DFT results

- tetragonal CuZn$_{2}$GaTe$_{4}$ (I$\bar{4}$2m, tetragonal): DFT (LDA) theoretical widest DOS gap near the Fermi level E$_{F}$ 0.535 eV, theoretical E$_{gap}$ (HOMO-LUMO) 0.535 eV
- orthorhombic Li$_{2}$B$_{2}$S$_{5}$ (Cmcm, orthorhombic), substitutional Bi on the S site (site 1 of 3), 1 in 30: DFT-HSE06 theoretical widest DOS gap near the Fermi level E$_{F}$ 1.334 eV, theoretical E$_{gap}$ (HOMO-LUMO) 1.334 eV, total spin magnetic moment of the cell 1 μ_B, largest atomic spin magnetic moment 0.173 μ_B
- rhombohedral InGa$_{6}$As$_{7}$ (R3m, rhombohedral), neutral vacant Ga site (site 1 of 6), 42-atom cell: DFT-HSE06 theoretical widest DOS gap near the Fermi level E$_{F}$ 0.239 eV, theoretical E$_{gap}$ (HOMO-LUMO) 0.000 eV, total spin magnetic moment of the cell 1 μ_B, largest atomic spin magnetic moment 0.223 μ_B
- monoclinic Y$_{3}$Sc$_{2}$Al$_{2}$N$_{7}$ (C2/m, monoclinic), substitutional As on the N site (next to 3 Al and 3 Y), 1 in 21: DFT-HSE06 theoretical widest DOS gap near the Fermi level E$_{F}$ 0.235 eV, theoretical E$_{gap}$ (HOMO-LUMO) 0.235 eV
- chalcopyrite CuInTe$_{2}$, substitutional Mn on the In site, 25% Mn: DD-RSH-CAM (remark: doubtful: the moment doesn't fit the electron count, so bands are partly filled on this k-mesh) theoretical widest DOS gap near the Fermi level E$_{F}$ 0.851 eV, theoretical E$_{gap}$ (HOMO-LUMO) 0.000 eV, total spin magnetic moment of the cell 4.75 μ_B, largest atomic spin magnetic moment 4.686 μ_B; vs measured: undoped CuInTe2 (I-42d): band gap 0.95 eV
- hexagonal ordered W$_{0.5}$Mo$_{0.5}$SSe (P$\bar{6}$m2, hexagonal), neutral O in an interstitial position, 36-atom cell: HSE06+D3 (remark: doubtful: the cells may differ in a second way, such as a distortion that only some of them made, so their differences needn't come from the stated change) theoretical widest DOS gap near the Fermi level E$_{F}$ 0.620 eV, theoretical E$_{gap}$ (HOMO-LUMO) 0.620 eV; vs measured: W0.5Mo0.5SSe (alloy, P63/mmc): optical gap 1.74 eV (nanostructure, UV-Vis absorbance)
- MgZnIn4O8 (R3m), Cd substituting for In (4-fold site), 25% Cd: DFT (LDA) theoretical widest DOS gap near the Fermi level E$_{F}$ 1.522 eV, theoretical E$_{gap}$ (HOMO-LUMO) 0.000 eV
- SnGeSeTe (Pm), neutral Se-on-Te antisite, 32-atom cell: DFT-HSE06 theoretical widest DOS gap near the Fermi level E$_{F}$ 0.212 eV, theoretical E$_{gap}$ (HOMO-LUMO) 0.212 eV
- zircon ScVO$_{4}$, substitutional Cu on the vanadium site, 1 in 8: DFT-PBEsol theoretical widest DOS gap near the Fermi level E$_{F}$ 2.091 eV, theoretical E$_{gap}$ (HOMO-LUMO) 0.411 eV; vs measured: undoped ScVO4 (I41/amd): optical gap 3.49 eV (77 K, lowest band of the luminescence excitation spectrum)
- trigonal In$_{5}$GaSe$_{6}$ (P3m1, trigonal): HSE06+D3(BJ) theoretical widest DOS gap near the Fermi level E$_{F}$ 1.089 eV, theoretical E$_{gap}$ (HOMO-LUMO) 1.089 eV
- hexagonal SnBr$_{2}$ (P6$_{3}$/m, hexagonal), neutral Br self-interstitial, 36-atom cell: DD-RSH-CAM theoretical widest DOS gap near the Fermi level E$_{F}$ 2.450 eV, total spin magnetic moment of the cell 1 μ_B, largest atomic spin magnetic moment 0.252 μ_B; vs measured: undoped SnBr2 (Pnma): band gap 3.4 eV (powder, 300 K, diffuse reflectance)
- trigonal MgZn$_{5}$S$_{5}$Se (P3m1, trigonal): DFT-HSE06 theoretical widest DOS gap near the Fermi level E$_{F}$ 2.774 eV, theoretical E$_{gap}$ (HOMO-LUMO) 2.774 eV